Computed values

[DFT (LDA)] trigonal GaAl2P3 (space group P3m1, trigonal), -1% biaxial strain in the (11-20) plane: directionally averaged hole effective mass (harmonic mean) = 0.281 mₑ
[PET-OMat-S (machine-learned potential)] FeCo2O4 spinel (remark: without LO-TO splitting): top zone-centre optical mode = 1060 cm-1
[DFT (r2SCAN)] rutile titanium dioxide (space group P42/mnm, tetragonal), +0.75% uniaxial strain along [001] (remark: doubtful: it includes the strain energy of another functional's geometry): energy difference ΔE with respect to the unstrained lattice = -0.208 meV atom⁻¹
[DFT (LDA)] MoW3S8 (space group R3m), -0.75% biaxial strain in the (0001) plane: calculated band gap = 0.8 eV; vs measured: Mo0.25W0.75S2 (R3m): band gap = 2.27 eV (nanostructure, 1 layer, 295 K, scanning tunnelling spectroscopy)
[HSE03] YScSi2O7 (space group C2), +1.2% biaxial strain in the (001) plane: calculated smallest valence-to-conduction band gap at the same k-point = 6.365 eV
[DFT (r2SCAN)] rhombohedral BiRuO3 (space group R3c, rhombohedral): electronic density of states near the Fermi level (within about 0.2 eV) = 0.639 states/eV per atom
[DFT-PBEsol] tetragonal RuNiAl2 (space group P4/mmm, tetragonal): electronic density of states near the Fermi level (within about 0.2 eV) = 0.352 states/eV per atom, mean Fermi velocity ⟨vF⟩ = 5.273 10⁵ m/s, G_Hill = 110.4 GPa, VRH-averaged elastic modulus E = 278.1 GPa, elastic tensor component C11 = 303.3 GPa, elastic tensor component C12 = 142.5 GPa
[PBE0] orthorhombic Pb3HfSn2O9 (space group Cmmm, orthorhombic): calculated smallest valence-to-conduction band gap at the same k-point = 4.542 eV
[PBE+D3(BJ)] rhombohedral In2PBr (space group R3m, rhombohedral): calculated band gap = 1.2 eV
[MACE-MPA-0 (machine-learned potential)] Mo (space group Im-3m): G_Hill = 109.4 GPa, VRH-averaged elastic modulus E = 293.5 GPa, elastic tensor component C11 = 515.8 GPa, elastic tensor component C12 = 202.8 GPa, elastic tensor component C44 = 85.86 GPa; vs measured: shear modulus = 117 GPa (297 K), Young's modulus = 331 GPa (wire filament), C11 = 463.7 GPa (single crystal, 273 K), C12 = 172.92 GPa (bcc), C44 = 109.2 GPa (bcc, 298 K)
[DFT (r2SCAN)] HgMgTe2 (space group R3m): cell volume per atom = 35 Å³/atom
[PET-OMAD-S+D3(BJ) (machine-learned potential)] InGaAl2Sb4 (space group P-4m2): min. optical phonon freq. at Γ (imag. as negative) = 39.88 cm-1
[rigid-ion Morse (force field)] trigonal CoZn5O6 (space group P3m1, trigonal), -1% biaxial strain in the (0001) plane: energy difference ΔE with respect to the unstrained lattice = 1.384 meV atom⁻¹, direction-averaged in-plane stress σip (positive for tension) = -1.934 GPa
[DFT (r2SCAN)] hexagonal VPbS2 (space group P63/mmc, hexagonal), -2% biaxial strain in the (11-20) plane (remark: doubtful): electronic density of states near the Fermi level (within about 0.2 eV) = 0.315 states/eV per atom
[SCC-DFTB+LJ (tight binding)] C, sheet, -1.2% biaxial strain in its plane: min. optical phonon freq. at Γ (imag. as negative) = 769.5 cm-1
[DFT (r2SCAN)] tetragonal GeWO5 (space group I4mm, tetragonal): calculated band gap = 2.2 eV
[MACE-MPA-0 (machine-learned potential)] tetragonal ordered Ge0.25Si0.75 (space group P-4m2, tetragonal), +1.5% biaxial strain in the (100) plane: energy difference ΔE with respect to the unstrained lattice = 4.882 meV atom⁻¹, direction-averaged in-plane stress σip (positive for tension) = 2.435 GPa
[rSCAN] MoSeTe, sheet, +0.75% biaxial strain in its plane (remark: doubtful): VBM depth below vacuum = 5.2 eV
[HSE06@PBE] trigonal YBiIn2O6 (space group P-3m1, trigonal), +4.5% biaxial strain in the (0001) plane, other dimensions held: calculated smallest valence-to-conduction band gap at the same k-point = 3.457 eV
[DFT-PBEsol] gray antimony (Sb), +2% uniaxial strain along [11-20]: energy difference ΔE with respect to the unstrained lattice = 2.232 meV atom⁻¹, uniaxial stress (tension positive) = 1.262 GPa
[DFT (LDA)] tin monoxide, 2D sheet: EA = 2.7 eV
[DFT-PBE] monoclinic MgNa2SnSe4 (space group C2/m, monoclinic): cell volume per atom = 24 Å³/atom
[PET-OMat-S (machine-learned potential)] hexagonal ordered Ge1.5Sn1.5N4 (space group P-6, hexagonal): G_Hill = 50.98 GPa, VRH-averaged elastic modulus E = 129.5 GPa, elastic tensor component C11 = 151.4 GPa, elastic tensor component C12 = 68.46 GPa, elastic tensor component C13 = 37.37 GPa, elastic tensor component C33 = 268.0 GPa
[WC] trigonal TiW3CN3 (space group P3m1, trigonal): net spin moment = 0.0 μB per atom
[DFT-PBE] ZrNbN2 (space group P4/mmm), +0.5% biaxial strain in the (001) plane: cell volume per atom = 12 Å³/atom
[DFT (r2SCAN)] orthorhombic ordered In0.5Ga0.5Se (space group I222, orthorhombic), +1.5% biaxial strain in the (001) plane, other dimensions held: energy difference ΔE with respect to the unstrained lattice = 2.549 meV atom⁻¹, direction-averaged in-plane stress σip (positive for tension) = 1.117 GPa
[r²SCAN+D3(BJ)] β-LiPb: cell volume per atom = 21 Å³/atom; vs measured: volume = 21.84 Å³/atom (diffraction)
[DFT-PBE] HoCo4Sn12 (space group Im-3): unit-cell edge length a = 9.224 Å
[r²SCAN+rVV10] trigonal ordered SnS1.5Se0.5 (space group P3m1, trigonal): calculated smallest valence-to-conduction band gap at the same k-point = 1.241 eV
[vdW-DF] ferroelectric lithium tantalate: incompressibility = 117 GPa; vs measured: bulk modulus = 125.9 GPa (single crystal, 298 K, constant E, Reuss value from measured single-crystal elastic constants)
[DFT-PBE] alpha-Ga2O3 (space group R-3c) (remark: doubtful: it includes the strain energy of another functional's geometry): formation energy = -1.8 eV atom⁻¹; vs measured: Ga2O3 (C2/m): formation enthalpy = -1089 kJ/mol (298 K, Kubaschewski thermochemical tables)
[DFT-PBE] tetragonal LuNi2Si2 (space group I4/mmm, tetragonal): density = 7.921 g/cm3, ⟨dNN⟩ = 2.437 Å, unit-cell edge length a = 3.920 Å, lattice parameter c = 9.511 Å, average Lu-site bond length (16 nearest neighbors) = 3.048 Å